First-principles data

We ran DFT-PBE on Ge4S2SeTe in #8 and found that its computed minimum direct band gap is 0.245 eV. We ran HSE06@PBE on KTlCl2 in P-3m1 and found that its computed minimum direct band gap is 4.581 eV. When a (100)-oriented surface of Bi2O2Se in #139 (3.9 Å film) is calculated with DFT-PBEsol, the computed minimum direct band gap is 1.512 eV. When monoclinic HfO2 in P21/c is calculated with HSE06@PBE, the computed minimum direct band gap is 5.991 eV. In experiments on HfO2 (P21/c), the smallest direct gap is 5.61 eV (monoclinic, powder, 300 K, diffuse reflectance).